Cd2HgSeTe2 (Cm), +1.12% shear strain between [001] and [010] by PET-OMat-S (machine-learned potential) (remark: without LO-TO splitting) -> highest Γ-point phonon frequency 162 cm^-1
NaCl-type gallium telluride by DFT-HSE06 (remark: without LO-TO splitting) -> highest Γ-point phonon frequency 76 cm^-1; vs lab value: GaTe (C2/m): highest zone-centre phonon = 284 cm⁻¹ (Raman scattering)
tetragonal TiCu3In4 (P4/mmm) by DFT-HSE06 (remark: without LO-TO splitting) -> highest Γ-point phonon frequency 234 cm^-1
hexagonal BiTeF (P6_3mc), +2% biaxial strain in the (0001) plane by DFT-HSE06 (remark: without LO-TO splitting) -> highest Γ-point phonon frequency 211 cm^-1
monoclinic Ga2Al2As3Sb (C2), -2% biaxial strain in the (001) plane by DFT-PBEsol (remark: without LO-TO splitting) -> highest Γ-point phonon frequency 362 cm^-1
cubic ScPdAs (F-43m) by DFT-PBEsol (remark: without LO-TO splitting) -> highest Γ-point phonon frequency 235 cm^-1
monoclinic MgZnHg4Se4Te2 (Cm), at 2 GPa by DFT-PBEsol (remark: without LO-TO splitting) -> highest Γ-point phonon frequency 282 cm^-1
hexagonal Ni6SnSb (P-6m2) by DFT-PBEsol (remark: without LO-TO splitting) -> highest Γ-point phonon frequency 270 cm^-1
trigonal YHf2N3 (P-3m1), +2% uniaxial strain along [0001], other dimensions held by DFT-PBEsol (remark: without LO-TO splitting) -> highest Γ-point phonon frequency 516 cm^-1
orthorhombic Sr4SiGeO8 (F222) by DFT-HSE06 (remark: without LO-TO splitting) -> highest Γ-point phonon frequency 889 cm^-1
trigonal Si3GeSn2 (P3m1) by DFT (LDA) (remark: without LO-TO splitting) -> highest Γ-point phonon frequency 465 cm^-1
rhombohedral Ge4SSeTe2 (R3m), at 4.5 GPa by DFT-r2SCAN (remark: without LO-TO splitting) -> highest Γ-point phonon frequency 243 cm^-1
WVN (P2/m) by DFT-PBEsol (remark: without LO-TO splitting) -> highest Γ-point phonon frequency 666 cm^-1
tetragonal Bi2GeS (I-42d) by SG4 (remark: doubtful: it relaxed to a cell whose proportions differ from the given one's by over 8%; without LO-TO splitting) -> highest Γ-point phonon frequency 215 cm^-1
cubic Ga4BiAs3 (P-43m) by DFT-r2SCAN (remark: without LO-TO splitting) -> highest Γ-point phonon frequency 244 cm^-1
monoclinic Cu2Ga2STe3 (C2), +2% biaxial strain in the (001) plane, other dimensions held by DFT-PBEsol (remark: without LO-TO splitting) -> highest Γ-point phonon frequency 280 cm^-1